Computed values

When CdZnMnTe3 (space group Imm2) is calculated with r2SCAN+rVV10, the bulk modulus is 45 GPa.
When beta-LiAsSe2 is calculated with r2SCAN+rVV10, the volume is 21.9 Å³ per atom. Experiment gives it a volume of 21.74 Å³/atom (100 K, diffraction).
When TbCuSO7H3 (space group No. 62) is calculated with r2SCAN+U, the bulk modulus is 85 GPa.
When Fe6LiGe6 (space group No. 191) is calculated with r²SCAN, the shear modulus is 80 GPa and the Young's modulus is 199 GPa.
When Ta2TiC3 (space group No. 71) (double counting: fixed, bands: pbesol, kelvin: 600) is calculated with PBEsol+DMFT at 600 K with a fixed double counting, paramagnetic, the paramagnet's gap by DMFT is 0.0 eV, the mass enhancement by DMFT is 1.04, the electronic heat capacity coefficient γ by DMFT, per formula unit is 4.5 mJ/(mol K²), the paramagnet's largest lasting local moment along one axis by DMFT is 0.05 μB and the largest instantaneous local moment along one axis by DMFT is 1.51 μB.
When InSm4S2 (space group No. 63) is calculated with r2SCAN+rVV10 (remark: 4f levels left out), the computed band gap is 0.00 eV.
When beryllium molybdate (BeMoO4) (space group No. 82) is calculated with r²SCAN, the computed band gap is 4.49 eV.
We ran r2SCAN+rVV10 on Ti2AsTe2 (space group No. 166) and found that its net moment is 0.00 μB per atom.
We ran r²SCAN on the (100) surface of Ti2NbZn (space group I4/mmm) and found that its work function is 3.91 eV.
When In2Cu17 (space group No. 166) is calculated with r²SCAN, the shear modulus is 41 GPa and the Young's modulus is 111 GPa.
We ran r²SCAN on Ni5Co (space group No. 123) and found that its shear modulus is 107 GPa and its Young's modulus is 276 GPa.
When Ni8Sr2P(031) (space group No. 38) is calculated with r²SCAN, the surface energy is 1.40 J/m².
When Rb2TeSe4 (space group No. 12) is calculated with r2SCAN+rVV10, the density is 4.55 g/cm³ and the cohesive energy is 2.88 eV/atom.
We ran r2SCAN+rVV10 on ZnCuTe2 (space group No. 122) and found that its density is 6.09 g/cm³, its energy above competing phases is 51 meV/atom, its cohesive energy is 2.96 eV/atom and its states at Fermi level is 0.63 per eV per atom.
We ran diffusion Monte Carlo on cohesion (with LDA's fixed nodes, against r2SCAN) on calcium magnesium disilicate diopside and found that its correction by diffusion Monte Carlo to the cohesive energy is -0.05 eV per atom.
We ran r²SCAN on Ti3ZrN4 (space group No. 166) and found that its volume is 10.1 Å³ per atom.